Computed values

Q: What does rVV10 give for LuH2Cl (R-3m)?
A: The E_f is -1.26 eV per atom.

Q: What does DFT (r2SCAN) give for BaMnPF (P4/nmm)?
A: The E_f is -2.13 eV per atom.

Q: What does r2SCAN+D3(BJ) give for Te₄AsP₃I₄ (P3m1)?
A: The E_f is -0.10 eV per atom.

Task: estimate the SG4 result for Ba₄Cu (Pm3̄m).
Answer: E_f 0.07 eV per atom

Task: estimate the DFT-PBEsol result for In2Sc3P2N3 (C2/m).
Answer: E_f -0.82 eV per atom

Task: estimate the PET-OMAD-S (machine-learned potential) result for WTi₂Ru₅ (Fmm2).
Answer: E_f -0.22 eV per atom

Task: estimate the DFT (r2SCAN) result for Ag₂SnTeO₆ (R3).
Answer: E_f -1.03 eV per atom

Task: estimate the DFT (r2SCAN) result for C49 TiSi₂ (Cmcm).
Answer: E_f -0.55 eV per atom
In the lab, TiSi2 (Fddd) shows a formation enthalpy of -0.554 eV/atom (mass spectrometry).